According to PET-OMat-S (machine-learned potential), Pd6Ge2Si [P-62m] has a ΔE_f of -0.6 eV per atom.

According to HSE06+D3, GaSCl [Amm2, orthorhombic] ((001) in-plane biaxial strain of -0.75%) has a lattice parameter along the a axis of 3.558 Å, a cell length b of 7.061 Å, a c-axis length of 6.614 Å, a density of 2.743 g/cc, a mean nearest-neighbour distance of 2.141 Å and a distance from chlorine to the closest atom in its first coordination shell of 2.122 Å.

At the r²SCAN level, Cu2Cr3TaS8 [R-3m] (remark: not the ground state) shows a volume per atom of 18 Å^3/atom.

At the GGA-PBEsol level, Ni2SrBa3Sb2O12 [P-4m2, tetragonal] (in the unit cell of Ba3SrNi2Bi2O12) shows a net magnetization of 0.0 μ_B/atom.

At the r²SCAN level, KLuS2 [R-3m] shows a volume per atom of 25 Å^3/atom. Measurements on KLuS2 (R-3m) find a volume of 24.61 Å³/atom (301 K, diffraction).

At the HSE06 level, C3H6MoN2O6 [P21/m] (at 1.5 GPa) shows a calculated lowest direct bandgap of 4.058 eV.

At the SCAN+rVV10 level, CdCu2GeS3Te [Cm, monoclinic] shows a calculated band gap E_g of 0.4 eV.

According to HSE06, MgNa4Si2Se6 [C2, monoclinic] (ε_[100] = -2%, uniaxial) has a volume per atom of 23 Å^3/atom.

According to vdW-DF2, GaAlAu2Ba [Pmm2, orthorhombic] has a calculated band gap E_g of 0.0 eV.

At the LDA level, CoNiCl6 [P-31m] shows a net magnetization of 0.1 μ_B/atom.

According to GGA-PBEsol, SiSe2 [C2221, orthorhombic] has an average electron effective mass of 1.02 m_0.

At the GGA-PBEsol level, Ga2Ag2STe3 [P1, triclinic] (P1 configuration, 67% heteroatomic pairs) shows a volume per atom of 27 Å^3/atom.

According to PBEsol+DMFT, Al2Ru2La2C [C2/m, monoclinic] has a largest local d moment surviving at long times in the paramagnet of 0.059 μ_B, a largest instantaneous d-shell magnetic moment of 1.482 μ_B and a mass enhancement m*/m of 1.041.

At the r²SCAN+rVV10 level, Mn3TeO6 [R-3] shows a R at 589 nm of 13.22 %, a n at 589 nm of 2.135, a k at 589 nm of 0.107, a n at 193 nm of 2.454 and a k at 193 nm of 0.733.

At the PET-OMAD-S (machine-learned potential) level, K2N2Cl [C2/m, monoclinic] (ε_[100] = +2.25%, uniaxial) shows an E_strained − E_unstrained of 0.658 meV atom⁻¹ and a uniaxial stress (tension positive) of 0.396 GPa.

At the PET-MAD-S 1.6 (machine-learned potential) level, V2TiC2 [Immm, orthorhombic] (remark: without LO-TO splitting) shows a highest-frequency Γ mode without LO–TO splitting of 645 1/cm.

According to GGA-PBEsol, HgEu [Pm-3m, cubic] (Pnma symmetry before optimization) has a volume per atom of 27 Å^3/atom. In experiments on HgEu (Pm-3m), the volume is 29.21 Å³/atom (diffraction).

At the MACE-MPA-0 (machine-learned potential) level, Ir6VTa [P-6m2, hexagonal] shows a VRH shear modulus G of 169.8 GPa, a Young's modulus (Voigt–Reuss–Hill average) of 438.7 GPa, a C11 of 641.6 GPa, a C12 of 239.6 GPa, a C13 of 215.5 GPa and a C33 of 553.3 GPa.

According to rev-vdW-DF2, SnZr3Se6Te2 [P1, triclinic] (1 GPa) has an electronic DOS in a window of about ±0.4 eV centered on the Fermi energy of 0.302 states/eV per atom.

At the GGA-PBEsol level, Ti3Si4C7 [R3m, rhombohedral] ((0001) in-plane biaxial strain of +1.6%) shows a calculated band gap E_g of 0.9 eV.

According to MGGAC, Ir4FeSr2Ge3 [P-4m2, tetragonal] (ε_[110] = -1.5%, uniaxial) has a calculated band gap E_g of 0.0 eV.

According to r²SCAN+D3(BJ), HfTaW6S12Se4 [Imm2] (at 2 GPa) has a volume per atom of 18 Å^3/atom.

According to GGA-PBEsol, Pt2NiCo [P-6m2, hexagonal] has a volume per atom of 13 Å^3/atom.

According to SevenNet-0 (machine-learned potential), LiPd2 [Fd-3m] has a polycrystalline longitudinal sound velocity of 4.802 km/s, a transverse wave speed c_T in a polycrystalline solid of 2.187 km/s and an elastic-constant Debye temperature T_D of 283.9 K.

At the LDA (VWN) level, Al7Cu2Ni3Co2 [Amm2, orthorhombic] shows an electronic DOS in a window of about ±0.4 eV centered on the Fermi energy of 0.387 states/eV per atom.

According to r²SCAN, ZnAg2IrSc4 [R-3m, rhombohedral] has a density of 7.264 g/cc, a mean nearest-neighbour distance of 2.826 Å, a lattice parameter along the a axis of 4.727 Å, a c-axis length of 23.14 Å and a ⟨d⟩ from the Ag site to its 14 NNs of 3.090 Å.

According to GGA-PBEsol, CuGa2PSe2 [I-4m2] has a VRH shear modulus G of 36.03 GPa, a Young's modulus (Voigt–Reuss–Hill average) of 93.24 GPa, a C11 of 131.4 GPa, a C12 of 34.63 GPa and a C13 of 59.82 GPa.

According to r²SCAN, AlCsS2 [C2/c, monoclinic] has a hole effective mass m_h* harmonically averaged over directions of 1.918 m_0.

According to rSCAN, InAuPd2 [P4/mmm, tetragonal] has a calculated band gap E_g of 0.0 eV.

According to SCAN+rVV10, VMoTe4 [P-3m1, trigonal] ((0001) in-plane biaxial strain of -2%) has a net magnetization of 0.2 μ_B/atom.

According to GGA-PBEsol, Al2NiIr2CrTi2 [P-4m2, tetragonal] has a net magnetization of 0.1 μ_B/atom.

At the PBE0@PBE level, SnGe3Se3Te [Pm, monoclinic] (ε_biax = +2.4% in the (001) plane, all other strains zero) shows a calculated lowest direct bandgap of 1.810 eV.